Calculated properties

compound  space group  system  theory  remark  result  lab value
Ga1 Ir2 V1  Fm-3m  -  DFT-r2SCAN  -  heat of formation -0.47 eV atom⁻¹  -
rhombohedral potassium niobate  -  shear strain of +3% between the [11-20] and [1-100] directions  DFT-PBEsol  -  lowest optical phonon frequency at Γ (imaginary shown as negative) 145.7 1/cm; average high-frequency dielectric constant 5.522; polarization-averaged long-wavelength refractive index 2.350  unstrained KNbO3 (Amm2): electronic permittivity 4.69, refractive index 2.21 (single crystal)
hydrogen bromide phase III  -  at 1 gigapascals  rVV10  -  mean atomic volume 19.6 Å³ per atom  HBr (Cmc21) at ambient pressure: volume 23.36 Å³/atom (diffraction)
Zr2N2Se  P63/mmc  at 8 GPa  DFT-HSE06  -  relative change in volume ΔV/V_0 -4.355 %  -
Al2 Co1 Mo1  P4/mmm  -  MS2  not the ground state; doubtful  heat of formation -0.19 eV atom⁻¹  -
Au7 Rh1  Fm-3m  -  DFT-HSE06  -  calculated energy band gap 0.00 eV  -
mercurous fluoride (HgF)  I4/mmm  -  DFT-HSE06  -  calculated lowest direct bandgap 3.629 eV  -
KInTe2  I4/mcm  -  DFT (LDA)  -  calculated energy band gap 0.81 eV  -
Al5 P4 Sb1  R3m  -0.5% equibiaxial strain in (0001)  DFT-r2SCAN  -  mean atomic volume 21.9 Å³ per atom  -
O6 Ra2 Te1 Zn1  Fm-3m  -  DFT-HSE06  -  calculated lowest direct bandgap 2.381 eV; Hill shear modulus 38.15 GPa; E_VRH 103.7 GPa; c11 133.2 GPa; c12 116.6 GPa; c44 91.15 GPa  -
Rb2PtS2  Immm  -  DFT-r2SCAN  -  heat of formation -1.12 eV atom⁻¹  -
Sc2 Se1 Te1  P-6m2  uniaxial strain ε = +1.5% along [0001]  DFT-HSE06  -  calculated energy band gap 0.00 eV  -